First-principles data

formula; space group; case; theory; remark; result; measured
Co2GeSi; P21; +0.75% shear strain between [010] and [001]; DFT-PBE; -; calculated VBM–CBM gap 0.00 eV; -
SnSb2Te4; -; two-dimensional structure; hybrid DFT (HSE06); doubtful: the step to a band edge, which was taken from another method's bands, may not hold here; calculated VBM–CBM gap 0.76 eV; -
GaAl3AsSb3; Cm; -2% biaxial strain in the (100) plane; DFT-PBEsol; -; "cell length a 14.29 angstrom; lattice constant b 4.188 angstrom; lattice constant c 7.244 angstrom; ρ 4.594 g/cm³; mean nearest-neighbour distance 2.542 angstrom; minimum first-shell distance around Al 2.470 angstrom"; -
PbSn3S4; R-3m; at 4.5 GPa; DFT-PBE; -; V/N 23.7 Å³/atom; -
TaSiC2; P3m1; (0001) biaxial strain, ε = +3%; DFT (r2SCAN); -; mean density of states in a window of roughly ±0.4 eV centred on EF 0.253 states/eV per atom; -
FeCoPt; Imm2; -; EAM (force field); without LO-TO splitting; maximum zone-center phonon frequency (no LO-TO splitting) 255 1/cm; -
ordered Ca0.5Sr0.5HfO3; Pmm2; -; DFT-PBE; doubtful; directionally averaged hole effective mass (harmonic mean) 1.903 m_e; -
cubic perovskite CsPbF3; -; (001) biaxial strain, ε = +1.5%; MACE-MPA-0 (machine-learned potential); -; "strain energy 2.827 meV per atom; average in-plane normal stress (+ tensile, − compressive) 1.237 GPa"; -
InCrCN; P4/mmm; on the lattice of InTiCN; rSCAN; -; total magnetic moment per atom 0.61 μ_B/atom; -
AuAg3; Cmmm; ε_[001] = +1.5%, uniaxial; DFT-PBE; -; V/N 17.9 Å³/atom; -
Pb2HfZrO6; I4/m; -; SevenNet-l3i5 (machine-learned potential); -; V/N 14.4 Å³/atom; -
RuOCl2; -; two-dimensional structure; PET-MAD-S 1.6 (machine-learned potential); without LO-TO splitting; maximum zone-center phonon frequency (no LO-TO splitting) 852 1/cm; -
Ni2AgSn; Fm-3m; -; PET-OMat-S (machine-learned potential); without LO-TO splitting; maximum zone-center phonon frequency (no LO-TO splitting) 198 1/cm; -
LiCdSn; P63/mmc; in the LiAuSn lattice; DFT-PBE; -; "mean nearest-neighbour distance 2.850 angstrom; average distance from the Cd site to its 11 nearest neighbors 3.018 angstrom"; -
Pb6HgZnSe8; P2/m; +1.2% biaxial strain in the (001) plane; DFT-PBE; -; average electron effective mass 0.19 m_e; -
HfGeO4; P-4m2; -; DFT-PBEsol; -; V/N 10.4 Å³/atom; HfGeO4 (I41/a): volume 10.34 Å³/atom (diffraction)